AlGa2ScO6 (No. 8) was studied in SevenNet-l3i5 (machine-learned potential), where its Voigt–Reuss–Hill shear modulus equals 69.87 GPa, its isotropic Young's modulus in the Voigt–Reuss–Hill (VRH) scheme equals 181.4 GPa, its ν_VRH equals 0.298, its polycrystalline longitudinal sound velocity equals 7.326 km/s, its v_t (polycrystal) equals 3.930 km/s and its Debye temperature from elastic constants equals 582.6 K. FeB-type ZrSi was studied in r2SCAN meta-GGA, where its mean density of states in a window of roughly ±0.2 eV centred on E_F equals 0.249 states/eV per atom. Within DFT (PBE), InCuSe2 (No. 160) (biaxial ε_∥ = -0.75%, (10-10) plane) is found to have a cell length c of 20.25 Å, a ρ_calc of 5.535 g/cm^3, an average nearest-neighbor distance of 2.494 Å, a min. Cu–1NN distance of 2.431 Å, a longest Cu–neighbour distance in the first coordination sphere of 2.551 Å and a strain along the (10-10) plane normal of 0.673 %. As measured, unstrained InCuSe2 (chalcopyrite, I-42d) has a density of 5.77 g/cm³. Within optB88-vdW, Al5CuSe8 (No. 216) is found to have a formation enthalpy of -0.9 eV per atom. Within DFT (PBE), CuBa2Te3 (No. 174) is found to have a formation enthalpy of -0.8 eV per atom. A sheet of Ge2SSe (-1% biaxial strain in its plane) was studied in PBE+SOC, where its calculated E_g^dir equals 1.423 eV. AlCd3 (No. 123) was studied in DFT (PBE), where its ρ_calc equals 7.040 g/cm^3, its average nearest-neighbor distance equals 3.071 Å, its lattice parameter along the a axis equals 3.131 Å, its cell length c equals 8.763 Å and its average distance from the Cd site to its 12 nearest neighbors equals 3.135 Å. InAlO3 (No. 161) was studied in DFT (PBEsol), where its average electron effective mass equals 0.28 m_e. hexagonal WC (No. 187) (biaxial ε_∥ = -1.5%, (0001) plane) was studied in DFT (PBEsol), where its calculated bandgap equals 0.0 eV. As measured, unstrained WC (P-6m2) has a band gap of 0 eV (a metal, no gap). Ba3SrNb2O9 (P-3m1) (+2% uniaxial strain along [0001]) was studied in PET-MAD-S 1.6 (machine-learned potential), where its elastic strain energy equals 1.244 meV/atom and its tension-positive uniaxial stress equals 1.305 GPa. CuBaF4 (No. 36) (-2% axial strain in the [001] direction) was studied in DFT (PBEsol), where its lattice parameter along the a axis equals 4.361 Å, its b lattice parameter equals 14.01 Å, its cell length c equals 5.480 Å, its ρ_calc equals 5.494 g/cm^3, its average nearest-neighbor distance equals 2.084 Å and its min. Cu–1NN distance equals 1.918 Å. Measurements on CuBaF4 (Cmc21) find a = 4.476, b = 13.972, c = 5.551 Å (on the paper's own axes). NiCoFe2 (No. 123) (biaxial ε_∥ = -1%, (001) plane) was studied in EAM (force field), where its elastic strain energy equals 0.584 meV/atom and its mean in-plane stress σ_∥ (positive = tensile) equals -0.811 GPa. Within DFT (PBEsol), Sc2Lu2Si3 (No. 187) is found to have a lattice parameter along the a axis of 4.474 Å, a cell length c of 9.876 Å, a ρ_calc of 5.085 g/cm^3, an average nearest-neighbor distance of 2.615 Å, a min. Si–1NN distance of 2.440 Å and a longest Si–neighbour distance in the first coordination sphere of 2.701 Å. Within PBE+D3, tetragonal AgI (No. 129) (biaxial ε_∥ = -1.5%, (001) plane) is found to have an elastic strain energy of 0.672 meV/atom and a mean in-plane stress σ_∥ (positive = tensile) of -0.236 GPa. ScLaSi2O7 (No. 5) (biaxial ε_∥ = -3%, (001) plane) was studied in DFT (PBE), where its elastic strain energy equals 15.44 meV/atom and its mean in-plane stress σ_∥ (positive = tensile) equals -6.176 GPa. Fe2Hf (No. 227) was studied in DFT (PBEsol), where its mean density of states in a window of roughly ±0.2 eV centred on E_F equals 0.794 states/eV per atom, its spin polarization near E_F equals -3.01 %, its Voigt–Reuss–Hill shear modulus equals 87.86 GPa, its isotropic Young's modulus in the Voigt–Reuss–Hill (VRH) scheme equals 227.3 GPa, its elastic stiffness c44 equals 102.8 GPa and its largest atomic spin magnetic moment equals 1.754 μB. Within PW91, cubic perovskite CaMoO3 (Pm-3m) (at 6 GPa) is found to have a mean density of states in a window of roughly ±0.2 eV centred on E_F of 0.353 states/eV per atom. TiZr4HfN6 (No. 8) (biaxial ε_∥ = -1.2%, (100) plane) was studied in DFT (PBE), where its atomic volume equals 12 Å³/atom. Within DFT (PBE), SrHfO3 (Amm2) (remark: doubtful: it includes the strain energy of another functional's geometry) is found to have a relative energy E_rel (reference: P4mm structure) of 0.03 meV/atom. Ge3Si5 (No. 156) was studied in DFT-LDA (remark: doubtful: it includes the strain energy of another functional's geometry), where its formation enthalpy equals 0.0 eV per atom. Al3Co (No. 221) (+1.5% axial strain in the [111] direction) was studied in DFT (PBEsol), where its atomic volume equals 13 Å³/atom. cubic TaBiBa2O6 (-1.5% axial strain in the [001] direction) was studied in HSE06@PBE, where its calculated E_g^dir equals 3.796 eV. In experiments on TaBiBa2O6 (R-3), the band gap is 3.2 eV (film, 40 nm, optical absorption). MoTiN2 (No. 25) was studied in SevenNet-0 (machine-learned potential), where its bulk elastic modulus equals 377 GPa. IrIn3 (P42/mnm) was studied in DFT (PBEsol), where its mean density of states in a window of roughly ±0.4 eV centred on E_F equals 0.318 states/eV per atom.